DFT results

Compound & Symmetry & Case & Theory & Result & observed \\
\hline
Hf2LiIn & No. 123 & - & DFT-PBEsol & room-temperature resistivity 33.0 μΩ-cm & - \\
ordered Ge0.9Si0.1 & No. 82 & - & hybrid DFT (HSE06) & computed VBM–CBM gap 0.87 eV & - \\
RbKNa2S2 & No. 99 & - & vdW-DF & enthalpy of mixing ΔH_mix from the P4/nmm end members KNaS and RbNaS 3.864 meV/atom & - \\
ZnMoO4 & I41/a & - & DFT-PBEsol & average volume per atom 11.1 Å3/atom & ZnMoO4 (P-1): volume 14.27 Å³/atom (diffraction) \\
TiRhCuGa & F-43m & +1.2% biaxial strain in the (111) plane & hybrid DFT (HSE06) & average volume per atom 14.0 Å3/atom & - \\
SrZnGa2Sn & No. 44 & - & hybrid DFT (HSE06) & density of states N(E) averaged over approximately EF ± 0.2 eV 0.156 states/eV per atom & - \\
ordered Sn0.125Si0.875 & No. 115 & +1% biaxial (001) strain at constant perpendicular cell length & hybrid DFT (HSE06) & computed lowest direct bandgap 0.941 eV & - \\
BaSr3Ca4Sn4 & No. 6 & - & hybrid DFT (HSE06) & frequency of the highest optical mode at Γ in the computed cell 184.3 cm-1; enthalpy of mixing ΔH_mix from the Pnma end members BaCaSn and SrCaSn 2.465 meV/atom & - \\
Ba3STe2 & No. 164 & - & DFT-PBEsol & computed VBM–CBM gap 1.39 eV & - \\
CdLaLuSiO6 & No. 146 & at the lattice parameters of MgLaLuSiO6 & DFT-PBEsol & ε(0) 17.3 & - \\
CsLiMgS2 & No. 12 & - & DFT (LDA) & electron effective mass m* 0.32 m0 & - \\
TiIrPt2 & No. 123 & - & DFT-PBEsol & orientationally averaged ρλ figure of merit 10.94 10⁻¹⁶ Ω m²; (ρλ)_ab 12.45 10⁻¹⁶ Ω m²; ρλ product along [001] 8.798 10⁻¹⁶ Ω m²; Poisson's ratio νH in the Hill approximation 0.269; longitudinal sound velocity vl (polycrystalline) 5.260 km s⁻¹; speed of sound (shear waves, polycrystal) 2.956 km s⁻¹ & - \\